Ga2Sn2S5 (Pna21): calculated and measured properties

### Density
| source | value | notes |
|---|---|---|
| r²SCAN | 4.09 g/cm³ | calculated |
| lab | 4.25 g/cm³ | orthorhombic, calculated from X-ray cell |
| lab | 4.241 g/cm³ | orthorhombic, X-ray density |
| lab | 4.3 g/cm³ | orthorhombic, experimental |

### Volume
| source | value | notes |
|---|---|---|
| revPBE | 26.49 Å³/atom | calculated |
| r²SCAN0 | 24.11 Å³/atom | calculated |
| GGA-PBE | 24.99 Å³/atom | calculated |
| GGA-PBEsol | 22.88 Å³/atom | calculated |
| BEEF-vdW | 25.58 Å³/atom | calculated |
| PBE0 | 24.43 Å³/atom | calculated |
| r²SCAN+D4 | 23.92 Å³/atom | calculated |
| HSE | 24.47 Å³/atom | calculated |
| r²SCAN | 24.22 Å³/atom | calculated |
| SCAN | 23.89 Å³/atom | calculated |
| optB88-vdW | 24.13 Å³/atom | calculated |
| revPBE+D3 | 22.37 Å³/atom | calculated |
| vdW-DF-cx | 22.92 Å³/atom | calculated |
| OFR2 | 23.24 Å³/atom | calculated |
| lab | 23.33 Å³/atom | diffraction |